First-principles data

Co₃MgO₄ (P2/m, no. 10), under uniaxial strain of -3.6% in the [010] direction, other dimensions fixed
functional: PBEsol
net moment: 0.00 μB/atom

LiRbH₂O₂ (Pm, no. 6)
functional: MACE-MPA-0 (machine-learned potential)
energy of formation: -1.47 eV/atom

awaruite (FeNi₃)
functional: LDA
volume: 10.3 Å³/atom
lab value: volume = 11.14 Å³/atom (diffraction)

VZrP (Pnma, no. 62), -1% isotropic strain within the (100) plane
functional: PBEsol
volume: 14.7 Å³/atom
lab value: unstrained VZrP (Pnma): volume = 15.39 Å³/atom (diffraction)

rock salt calcium selenide (Fm3̄m, no. 225), +1.5% [110] uniaxial strain
functional: SCAN
hole mass (harmonic mean over directions): 0.431 m_e
energy relative to the unstrained cell: 1.685 meV/atom
uniaxial stress, positive in tension: 1.384 GPa

CrMo₃N₄ (P6̄m2, no. 187), +1.6% isotropic strain within the (0001) plane
functional: PBEsol
volume: 9.5 Å³/atom

NbRuO₄ (Cmmm, no. 65), +0.8% isotropic strain within the (100) plane
functional: PET-OMat-S (machine-learned potential)
energy relative to the unstrained cell: 2.327 meV/atom
mean in-plane stress, positive in tension: 4.027 GPa

ZrSi2N4 (Pm), -2.4% uniaxial strain along [010]
functional: PBE
remark: doubtful: the k-points may have missed a band edge, or a crossing of bands
mean electron mass: 1.15 m_e

PrTiO3 (R-3c), +2% biaxial strain in the (0001) plane
functional: PET-OMat-S (machine-learned potential)
volume: 12.7 Å³/atom

TiZrN₂Cl₂ (Pmm2, no. 25)
functional: PBE+D3(BJ)
density: 3.651 g/cm³
mean distance to the nearest neighbour: 2.208 Å
lattice constant a: 3.394 Å
lattice constant b: 4.026 Å
lattice constant c: 7.922 Å

NbCo₃Li₂O₈ (R3̄m, no. 166), -1% [11̄00] uniaxial strain
functional: PBE
remark: doubtful
hole mass (harmonic mean over directions): 2.658 m_e

ZrTiSe4, sheet, -0.5% biaxial strain in its plane
functional: PBE
work function: 5.29 eV

SnHfCd₄O₈ (P2/m, no. 10), under 5 GPa pressure
functional: TPSS
remark: doubtful
hole mass (harmonic mean over directions): 2.064 m_e

MoSnSrO₆ (P312, no. 149)
functional: r2SCAN
energy of formation: -2.35 eV/atom

TaS₂ (tantalum(IV) sulfide), two-dimensional (2D) nanosheet
functional: PBEsol
work function: 5.09 eV

NaNbO3 (R3c), +0.75% uniaxial strain along [0001]
functional: SevenNet-0 (machine-learned potential)
energy relative to the unstrained cell: 0.301 meV/atom
uniaxial stress, positive in tension: 1.031 GPa